With r2SCAN meta-GGA, we obtain for Na2Pb2TeSe2 (space group R-3m) a computed minimum direct energy gap of 1.63 eV.
With HSE06 hybrid DFT, we obtain for inverse spinel Ga$_2$NiO$_4$ (space group #91) a computed minimum direct energy gap of 3.70 eV, a ρ of 6.17 g/cm^3 and a signed distance to the hull of all other phases (positive above) of -48 meV per atom. In the lab, Ga2NiO4 (alloy, Fd-3m) shows a band gap of 3.8 eV (film, spectroscopic ellipsometry).
With HSE06 hybrid DFT, we obtain for Ag$_2$Cl$_8$MnNa$_4$ (space group #12) a computed minimum direct energy gap of 4.59 eV.
Calculations on Al3SbP2 (space group Cc) with HSE06 hybrid DFT yield a computed minimum direct energy gap of 1.79 eV and a computed E$_g$^SOC of 1.71 eV.